W3Mn (R-3m), on the lattice of W3Re by vdW-DF-C09 -> calculated band-gap energy 0.00 eV
La2Ni2Ga3Al (Amm2), +3% biaxial strain in the (010) plane by DFT (PBEsol) -> calculated band-gap energy 0.00 eV
orthorhombic Li2PbO2 (P2_12_12_1) by r2SCAN meta-GGA -> calculated band-gap energy 2.46 eV
TiRh (P4/mmm), -1% biaxial strain in the (110) plane by DFT (PBEsol) -> calculated band-gap energy 0.00 eV; vs experiment: unstrained TiRh (phase not stated): band gap 0 eV (a metal, no gap)
trigonal Zn2SeTe (P3m1), +3% uniaxial strain along [0001], other dimensions held by DFT-LDA -> calculated band-gap energy 0.29 eV; vs experiment: unstrained ZnSe0.5Te0.5 (alloy, F-43m): band gap 2.3 eV
cubic Si7Ge (P-43m) by GW (G0W0 from PBE) -> calculated band-gap energy 0.91 eV
tetragonal Zr4CBi4 (I4/mmm) by DFT (PBEsol) -> calculated band-gap energy 0.00 eV
hexagonal TiTa8AlC6 (P-6m2), -3% uniaxial strain along [11-20] by RPBE -> calculated band-gap energy 0.00 eV
orthorhombic SrPbPI (Pmm2) by HSE06 hybrid DFT -> calculated band-gap energy 0.64 eV
stannite Cu2HgGeS4 (I-42m), +2.25% biaxial strain in the (001) plane by HSE03 -> calculated band-gap energy 0.69 eV; vs experiment: unstrained Cu2HgGeS4 (high-temperature orthorhombic, Pmn21): band gap 1.6 eV
w-BN by HSE06 hybrid DFT -> calculated band-gap energy 6.57 eV; vs experiment: BN (hexagonal (h-BN), P63/mmc): band gap 5.8 eV (reflection)
Sn4S3Se5 (Cm) by PBE+D3(BJ) -> calculated band-gap energy 0.63 eV
β-MnO2 (P42/mnm), +1.2% biaxial strain in the (001) plane by DFT (PBEsol) -> calculated band-gap energy 0.00 eV; vs experiment: unstrained MnO2 (β, P42/mnm): band gap 0.26 eV
hexagonal Ge2SiC (P-6m2), at 4 GPa by GFN1-xTB (tight binding) -> calculated band-gap energy 0.00 eV
trigonal InAlBi2 (P3m1) by HSE06 hybrid DFT -> calculated band-gap energy 0.00 eV
orthorhombic Pb2SSe (Pmm2) by DFT (PBEsol) (remark: doubtful: the gap is so narrow that the bands may be crossed or inverted) -> calculated band-gap energy 0.07 eV; vs experiment: PbS0.5Se0.5 (alloy, Fm-3m): band gap 0.33 eV (300 K)
monoclinic K4AgAlSn2 (C2/m) by DFT-LDA -> calculated band-gap energy 0.20 eV
monoclinic CoNi3Si8 (C2/m), +2.4% shear strain between [010] and [100] by DFT-LDA -> calculated band-gap energy 0.00 eV
rhombohedral NaLa2FeO6 (R-3), +1% biaxial strain in the (11-20) plane by LAK -> calculated band-gap energy 1.41 eV
trigonal InAlN2 (P3m1) by PBE0@PBE -> calculated band-gap energy 2.26 eV; vs experiment: Al0.5In0.5N (alloy, wurtzite, P63mc): optical gap 2.56 eV (film, sputtered on sapphire, degenerate n-type 10^20-10^21 cm-3, Burstein-Moss shifted)
rhombohedral Li7BiO6 (R3), on the lattice of Li7NbO6 by PBE0@PBE -> calculated band-gap energy 4.95 eV
WZ InP, -3% biaxial strain in the (11-20) plane by WC -> calculated band-gap energy 0.73 eV; vs experiment: InP (P63mc): band gap 1.42 eV (nanostructure, 300 K, photoluminescence)
moissanite-6H (SiC), +1% biaxial strain in the (10-10) plane by HSE06@PBE -> calculated band-gap energy 2.79 eV; vs experiment: unstrained SiC (α (mainly 6H), P63mc): band gap 2.86 eV (298 K)
cubic CaF2 (Fm-3m) by GW (G0W0 from LDA) -> calculated band-gap energy 10.75 eV; vs experiment: band gap 12.0 eV (fluorite)